First-principles data

stannite CdCu2SiTe4, (110) biaxial strain, ε = -2.4% by HSE => theoretical minimum direct energy gap 1.180 eV, hole effective mass (harmonic mean over directions) 0.251 m_0, E_strained − E_unstrained 9.544 meV per atom, average of the two in-plane principal stresses (tension taken as positive) -2.337 GPa
CaI6KNaSr [R3, no. 146] by HSEsol => theoretical minimum direct energy gap 4.911 eV
H8N2S2Si4 [C2/c, no. 15] by HSE => theoretical minimum direct energy gap 4.714 eV, hole effective mass (harmonic mean over directions) 3.853 m_0
CdPb4Se3Te2 [Cm, no. 8] by HISS => theoretical minimum direct energy gap 1.407 eV, hole effective mass (harmonic mean over directions) 0.181 m_0
monoclinic AgCNS, uniaxial [100] strain of +3% by GW (G0W0 from r2SCAN) => theoretical minimum direct energy gap 4.136 eV
Ba2S2Te2Zr [I4/mmm, no. 139], uniaxial [001] strain of +1.5% by PBE0-1/3 => theoretical minimum direct energy gap 1.726 eV
C4H8N2O2S [P-1, no. 2] by HISS+SOC => theoretical minimum direct energy gap 3.965 eV
BaIn2O4 [R-3m, no. 166], same cell size and shape as BaBi2O4 by DD-r2SCANH => theoretical minimum direct energy gap 2.596 eV; vs experiment: unstrained BaIn2O4 (monoclinic, P21/c): band gap = 2.8 eV (powder, diffuse reflectance)
Sb3ScSe4Te2, atomically thin sheet by HSE => theoretical minimum direct energy gap 1.609 eV
RhSnTe [P21/c, no. 14], (010) biaxial strain, ε∥ = +3%, ε⊥ = 0 by r2SCANh => theoretical minimum direct energy gap 0.824 eV
Ag2CaGeS2Se2 [Fmm2] by GW (G0W0 from r2SCAN) => theoretical minimum direct energy gap 2.259 eV
O1-NiO2 [P-3m1], +1.12% shear strain between [11-20] and [1-100] by DD-r2SCANH => theoretical minimum direct energy gap 2.374 eV
F8MgO2V2 [C2/m, no. 12], (001) biaxial strain, ε = +2% by DFT-LDA => theoretical minimum direct energy gap 3.405 eV
AgK5O2Se [P4/mmm, no. 123] by MS1 => theoretical minimum direct energy gap 2.112 eV
gallium phosphide [Pa-3, no. 205] by r2SCANh => theoretical minimum direct energy gap 0.977 eV; vs experiment: GaP (F-43m): smallest direct gap = 2.74 eV
KLaSe2 [R-3m, no. 166], same cell size and shape as KSmSe2 by OFR2 => theoretical minimum direct energy gap 2.524 eV